First-principles data

BiCoY6Sb [#174], (10-10) in-plane biaxial strain of +1% / PBEsol / strain energy per atom 1.635 meV per atom / mean biaxial stress (tension positive) 0.967 GPa
rocksalt scandium nitride / HSE12 / atomic volume 11 Å3/atom [expt.: volume = 10.94 Å³/atom (diffraction)]